Within PBE+D3(BJ), a sheet of BiSbSeTe2 (two layers, turned 180°, Te over Sb) is found to have an adhesion energy between the two layers of 0.416 J/m^2.
A free-standing 2D crystal of Tl₂O was studied in MACE-MPA-0 (machine-learned potential), where its formation energy equals -0.67 eV/atom.
Within PET-OMat-S (machine-learned potential), HfGeSi₄C₆ (space group P3m1, #156) (superlattice with 2/2 periodicity) is found to have a formation energy of -0.05 eV/atom.
Within PET-OMat-S (machine-learned potential), Co2Ni2SiGe3 (space group Pm) (1 + 1 superlattice) is found to have a formation energy of -0.31 eV/atom.
CuNiInSb (space group Pm) (1 + 1 superlattice) was studied in PBE, where its mass density equals 8.444 g/cm3, its mean distance to the closest neighbouring atom equals 2.610 Å, its a equals 5.329 Å, its lattice constant b equals 4.038 Å, its c-axis lattice parameter equals 6.560 Å and its conventional unit cell angle β equals 90.32 °.
A free-standing 2D crystal of SnS₂ (bilayer, parallel stacking, S over S) was studied in PBE+D3(BJ), where its adhesion energy between the two layers equals 0.188 J/m^2.
Within rev-vdW-DF2, α-SnS is found to have an average volume per atom of 24.6 Å^3/atom. Measurements on it find a volume of 24.54 Å³/atom (diffraction).
Al2SbAs (space group P-4m2) (3 + 3 superlattice) was studied in PBEsol, where its isotropic shear modulus μ (Hill approximation) equals 32.88 GPa and its E_VRH equals 83.79 GPa.
Within MACE-MPA-0 (machine-learned potential), Al₂B₂N₂AsP (space group P3m1, #156) (superlattice with 1/1 periodicity) is found to have a single-crystal elastic constant C44 of 60.25 GPa.
A free-standing 2D crystal of B₂S₂Te (bilayer, parallel stacking, S over S) was studied in revPBE+D3(BJ), where its work function Φ equals 3.61 eV.
CoNiSi₂Ge₂ (space group R3m, #160) (superlattice with 4/4 periodicity) was studied in PBEsol, where its formation energy equals -0.37 eV/atom.
A sheet of MoTe2 (two layers, turned 180°, Te over Mo) was studied in rev-vdW-DF2, where its a equals 3.541 Å, its mean distance to the closest neighbouring atom equals 2.732 Å, its thickness t measured between outermost atomic centres equals 10.71 Å and its center-to-center interlayer distance equals 7.082 Å.
BaSrZn₂N₂F₂ (space group P4mm, #99) (superlattice with 1/1 periodicity) was studied in PET-MAD-S 1.6 (machine-learned potential), where its formation energy equals -1.77 eV/atom.
A free-standing 2D crystal of WSeTe (two monolayers stacked with a 180° twist, tellurium above selenium) was studied in PBE+D3(BJ), where its calculated E_gap equals 0.83 eV.
W2SSe3 (space group P3m1) was studied in r2SCAN+rVV10, where its CBM effective mass equals 0.46 m₀.
Within PBEsol, NaLiTe2 (space group P3m1) is found to have an average volume per atom of 27.9 Å^3/atom.